Computed values

* CaFeO2 [P4/mmm]: WC average volume per atom 11.5 Å³/atom; vs experimental value: volume 12.69 Å³/atom (diffraction)
* manganese(II) sulfide [R-3m], +0.8% uniaxial deformation along [0001]: DFT-PBE average volume per atom 16.9 Å³/atom; vs experimental value: unstrained MnS (F-43m): volume 21.95 Å³/atom (diffraction)
* HfTi7Si8 [Pm]: PET-OMat-S (machine-learned potential) average volume per atom 15.3 Å³/atom
* B2 TiRu [Pm-3m], -1.6% equibiaxial strain in (001): PET-OMAD-S (machine-learned potential) average volume per atom 13.8 Å³/atom; vs experimental value: unstrained TiRu (Pm-3m): volume 14.47 Å³/atom (diffraction)
* tiemannite (mercuric selenide): SCAN average volume per atom 29.1 Å³/atom; vs experimental value: volume 28.15 Å³/atom (diffraction)
* TaVSe5 [I4mm]: PET-OMAD-S (machine-learned potential) average volume per atom 35.9 Å³/atom
* LiAlW2O8 [P2], -0.75% equibiaxial strain in (100): DFT-PBE average volume per atom 10.5 Å³/atom
* HfO2 [Pca21]: AM05 average volume per atom 11.0 Å³/atom; vs experimental value: HfO2 (P21/c): volume 11.53 Å³/atom (diffraction)
* Zn3SnSSe2Te [Pmm2]: DFT-PBEsol average volume per atom 20.8 Å³/atom
* W2V2Se3Te5 [P3m1], AFM stacking of FM (0001) layers: rev-vdW-DF2 average volume per atom 23.3 Å³/atom
* Mg10AlAs [Amm2], -1.2% uniaxial deformation along [010]: DFT-PBEsol average volume per atom 21.1 Å³/atom
* SbGaAs2 [P-4m2]: DFT-PBE average volume per atom 29.0 Å³/atom
* In3AlGa2P3As3 [P31m], P31m-type order, 67% pairs of dissimilar atoms: MACE-MPA-0+D3(BJ) (machine-learned potential) average volume per atom 24.3 Å³/atom
* B2 RuTa [Pm-3m]: DFT (LDA) average volume per atom 15.2 Å³/atom; vs experimental value: volume 16.19 Å³/atom (diffraction)
* Li2NbOsO6 [R3]: SevenNet-0 (machine-learned potential) average volume per atom 10.7 Å³/atom
* TaW5N6 [Pm], -0.8% equibiaxial strain in (001): DFT (r2SCAN) average volume per atom 10.3 Å³/atom